monoclinic carborundum (C2) was studied in PET-OMat-S (machine-learned potential), where its ΔEf equals 0.45 eV/atom. As measured, SiC (phase not stated) has a formation enthalpy of -65.3 kJ/mol (298 K, marked uncertain).

tetragonal BST 50/50 (P4/mmm) was studied in r2SCAN, where its theoretical energy gap equals 2.22 eV. In the lab, Ba0.5Sr0.5TiO3 (alloy, Pm-3m) shows an optical gap of 3.05 eV (film, spin-coated at 5500 rpm on Si(100), annealed 850 C, reflectance Tauc plot).

cubic BaPbO3 (Pm-3m) was studied in SCAN (remark: doubtful), where its DOS within ~0.2 eV of EF equals 0.101 states/eV per atom.

HgZnS2 (Cm) (+1.5% uniaxial strain along [010]) was studied in SCAN, where its hole eff. mass (directional harmonic avg.) equals 0.297 m0.

Within PET-OMat-S (machine-learned potential), elpasolite cesium lithium lanthanum chloride (Fm-3m) is found to have a volume per atom of 31.9 Å^3/atom.

Within r2SCAN, rock-salt GaP (Fm-3m) is found to have a volume per atom of 16.9 Å^3/atom. In the lab, GaP (F-43m) shows a volume of 20.24 Å³/atom (diffraction).

trigonal Ti3V2S2Se8 (P3m1) was studied in PBE+D3(BJ), where its net magnetization equals 0.12 μB/atom.

Within optB88-vdW, trigonal Mn2Sb2O5 (P-3m1) is found to have a maximum site-projected spin moment of 4.516 μ_B.

Within MACE-MPA-0 (machine-learned potential), tetragonal Co6ZnGeC2 (P4/mmm) is found to have a bulk modulus K of 210 GPa.

Within PBE, tetragonal tin antimonide (P4/mmm) (+0.75% uniaxial strain along [110]) is found to have a lowest zone-centre optic mode frequency (negative when imaginary) of 20.51 cm-1.

rhombohedral BiSb3S6 (R3m) was studied in r2SCAN+rVV10, where its hole eff. mass (directional harmonic avg.) equals 0.296 m0.

monoclinic tantalum tungsten molybdenum selenide (TaWMo2Se8) (Cm) was studied in PBE+D3(BJ), where its cell length a equals 25.90 Å, its cell parameter along the b axis equals 3.318 Å, its unit cell dimension c equals 5.753 Å, its density equals 8.188 g/cc, its ⟨dNN⟩ equals 2.542 Å and its cell angle beta (conventional cell) equals 102.8 deg.

Within PBEsol, trigonal Ru-Pt-Ni compound Ru2PtNi (P3m1) is found to have a ⟨vF⟩ of 3.149 10⁵ m/s.

Within MACE-MPA-0+D3(BJ) (machine-learned potential), orthorhombic tin zinc oxide (Sn3ZnO4) (Pmm2) (-1.5% biaxial strain in the (001) plane) is found to have an E_strained − E_unstrained of 3.600 meV per atom and an average in-plane stress (σxx + σyy)/2 (tensile > 0) of -2.142 GPa.

rhombohedral ordered Si0.5Ge0.5 (R3m) was studied in PBEsol, where its theoretical minimum vertical band gap equals 0.636 eV.

cubic nickel zinc germanide (Ni2ZnGe) (Fm-3m) (at 3 GPa) was studied in PET-OMat-S (machine-learned potential), where its lowest zone-centre optic mode frequency (negative when imaginary) equals 150.4 cm-1.

Within PBE0@PBE, cubic boron monophosphide is found to have a theoretical energy gap of 2.62 eV. Experiment gives BP (F-43m) a band gap of 2.0 eV (adamantine, 300 K).

Within PBE0, SnHfO4 (Cmmm) (on the lattice of SnGeO4) is found to have a theoretical energy gap of 5.82 eV.

Within HSE06, a sheet of Cd2SeTe (remark: doubtful: the step to a band edge, which was taken from another method's bands, may not hold here) is found to have a theoretical energy gap of 0.41 eV.

Within HSE06@PBE, tetragonal lead tin hafnium oxide (PbSnHf2O6) (P4/mmm) is found to have a theoretical energy gap of 3.07 eV.

Within PBE, cubic perovskite cesium lead tribromide (+2.4% uniaxial strain along [110], other dimensions held) is found to have a ⟨dNN⟩ of 3.267 Å, a distance from bromine to the closest atom in its first coordination shell of 3.004 Å and a longest Br–X distance (X = first-shell neighbor) of 3.040 Å.

trigonal ordered CdS0.75Se0.25 (P3m1) (at 2 GPa) was studied in PBE, where its volumetric strain equals -3.563 %.

orthorhombic hafnium zirconium titanium oxide (Hf2ZrTiO8) (Pmm2) (+1% biaxial strain in the (001) plane) was studied in PBE, where its longest Zr–X distance (X = first-shell neighbor) equals 2.113 Å and its perpendicular strain ε⊥ along the (001) normal equals -1.561 %.

Within RPBE, rhombohedral ordered SnS0.5Se0.5 (R-3m) (on the lattice of Ge2SSe) is found to have a theoretical energy gap of 0.00 eV.